Calculated properties

Zr6Tc5Au (P-3m1)
functional: r2SCAN meta-GGA
average volume per atom: 17.9 Å³/atom

cadmium orthogermanate (Imma), temperature: 300, grain: 20, mass of: Ge, mass: 118.7
functional: Boltzmann equation in the hybrid HSE06, with Ge's mass set to 118.7
relative coherence contribution to the lattice thermal conductivity at room temperature (BTE, HSE06, mass of one element modified): 7.00 %
four-phonon scattering fraction for heat-carrying phonons at room temperature (BTE, HSE06, one element's mass changed): 7.0 %
κL-weighted median phonon MFP at room temperature (HSE06 BTE, one element's atomic mass modified): 51.7 nm
a-axis lattice thermal conductivity at room temperature (BTE, HSE06, atomic mass of one element modified): 5.33 W m-1 K-1
κph,b (300 K, HSE06 BTE, modified mass for one atomic species): 5.34 W m-1 K-1
HSE06 phonon thermal conductivity in the c direction at room temperature from the Boltzmann transport equation with the mass of one atomic species changed: 6.36 W m-1 K-1

BeNi₄Zn₃(104) (P4/mmm), spin polarisation off
functional: r2SCAN meta-GGA
work function Φ: 4.91 eV

scheelite-type sodium perrhenate
functional: HSE06, on the structure from r²SCAN+rVV10
optical dielectric constant ε∞ calculated with HSE06: 2.95

GaNOZn (Pmc2₁)
functional: r²SCAN's bands fitted to HSE06's (with spin-orbit coupling)
HSE06+SOC band gap of the bands used: 1.79 eV

Mo₄Sc₃(101̄4) (R3̄m)
functional: r2SCAN meta-GGA
surface formation energy: 1.71 J/m2

Gd₂InO₇Sb (Imma)
functional: HSE06 hybrid DFT
calculated E_gap: 3.95 eV
lab value: Gd2InO7Sb (cubic pyrochlore, Fd-3m): band gap 2.9 eV (powder, UV-visible absorption)

C₄MgSc₃ (Immm)
functional: linear response in r²SCAN
electron-phonon coupling constant λ: 0.33

As₄HgMgSi₂ (I4̄)
functional: r²SCAN, quasi-harmonic to first order
αV/3 at room temperature (r2SCAN): 6.0 10⁻⁶/K
linear thermal expansivity α averaged from 300 K to 1000 K using the r2SCAN meta-GGA: 6.7 10⁻⁶/K
mode-averaged Grüneisen parameter at room temperature calculated with the r²SCAN functional: 0.75
isochoric temperature derivative of pressure at room temperature from r2SCAN: 1.18 MPa/K
linear thermal expansion coefficient along the a axis at room temperature (r2SCAN): 8.9 10⁻⁶/K
coefficient of thermal expansion αb in the b direction at room temperature calculated with r2SCAN: 8.9 10⁻⁶/K

O₆Rh₂U (P4₂/mnm)
functional: HSE06 hybrid DFT
calculated Eg^dir: 2.19 eV

GaSrZn (Imm2)
functional: r2SCAN meta-GGA
rms Fermi velocity: 5.12 10⁵ m/s
ωp,a: 3.76 eV
b-axis plasma frequency: 3.02 eV
plasma frequency ωp along c: 3.38 eV

CdNi2O4 (I41/amd)
functional: r²SCAN+U
bulk modulus: 153 GPa

Cs₂MnS₂ (Ibam)
functional: HSE06 hybrid DFT
calculated E_gap: 3.40 eV

Cl₆K₄Mg (Im3̄m)
functional: r²SCAN+rVV10
bulk modulus: 15 GPa

BaSb₂Sn (I4/mcm)
functional: r²SCAN+rVV10
modulus of elasticity in shear: 21 GPa
E-modulus: 53 GPa

Mg2Cd2Te3Se (Cm)
functional: r²SCAN+rVV10
bulk modulus: 43 GPa

L12 GeNi₃
functional: r²SCAN+rVV10
modulus of elasticity in shear: 103 GPa
E-modulus: 267 GPa

InNb₂O₆ (C2/m)
functional: r2SCAN meta-GGA
average volume per atom: 13.5 Å³/atom

Cs₃HgI₅ (Pbca)
functional: HSE06 hybrid DFT
calculated E_gap: 3.06 eV

MgSiN2 (Pna21), temperature: 300
functional: Boltzmann equation in PET-MAD, on a structure that the potential relaxed and DFT didn't
average κL at room temperature (MLIP, BTE): 48.49 W m-1 K-1
lattice contribution to the thermal conductivity at room temperature, maximum over all directions (Boltzmann transport, machine-learnt potential): 49.80 W m-1 K-1
lowest principal lattice thermal conductivity (LTC) at room temperature from a phonon BTE calculation with a machine learning potential (MLP): 46.35 W m-1 K-1
max/min LTC anisotropy at room temperature (MLIP-BTE): 1.07
mean phonon thermal conductivity κph at room temperature for isotopically pure material (Boltzmann transport, machine-learned force field): 50.54 W m-1 K-1
mean ratio of phonon linewidth to phonon frequency at room temperature from the Boltzmann equation with MLIP force constants: 0.47 %

CsCl-type AuSc
functional: r2SCAN meta-GGA
average volume per atom: 19.4 Å³/atom
lab value: volume 19.14 Å³/atom (diffraction)

N₃Si₂Ti₅ (R3̄m), element: Si
functional: r²SCAN, harmonic
r2SCAN rms vibrational amplitude of Si per Cartesian direction at 298 K: 0.087 Å

Co₄NdPr (Pmmm)
functional: r2SCAN meta-GGA
bulk modulus: 95 GPa

Na3Cd4 (Immm)
functional: r²SCAN+rVV10
theoretical density: 5.22 g/cm3
ΔE vs. competing phases: 68 meV atom⁻¹
cohesive energy: 1.28 eV atom⁻¹
total DOS at the Fermi energy: 0.39 per eV per atom

Sc2Ni3 (Cmce)
functional: r2SCAN meta-GGA
net transport spin polarization along the majority-spin direction: 0.00 %
ωp,min over all directions: 2.58 eV
largest principal value of the plasma frequency tensor: 2.72 eV
ρ0λ: 20.1 10⁻¹⁶ Ω m²
ρλ along the best axis: 18.3 10⁻¹⁶ Ω m²
(ρλ)_max (worst axis): 21.5 10⁻¹⁶ Ω m²

PdSSn (P2₁3)
functional: HSE06 hybrid DFT
calculated E_gap: 0.34 eV

CaO₆SrTi₂ (Cmcm)
functional: HSE06 hybrid DFT
average volume per atom: 11.5 Å³/atom

BiCa₂O₄ (Pbam)
functional: HSE06 hybrid DFT
calculated E_gap: 0.00 eV

VIr2 (I41/amd)
functional: r2SCAN meta-GGA
magnetic moment: 0.14 μ_B/atom

CaFe₃O₁₂Ti₄ (Im3̄)
functional: r²SCAN+U with the gap of HSE06, with independent particles
film k at 365 nm: 0.44
thin-film refractive index (n) at λ = 365 nm: 2.71

GeO₄Ti (Cmmm), wavelength: 589
functional: HSE06 with independent particles, at 589 nm
n at 589 nm (HSE06, for ħω < direct Eg): 2.19
589 nm birefringence with the HSE06 hybrid functional (if the photon energy is less than the direct gap): 0.156

indium(III) phosphide, temperature: 600, bands: hse06, carriers: holes, doping: 19
functional: strained cells' levels (r²SCAN, without spin-orbit coupling)
deformation potential constant for holes: 1.9 eV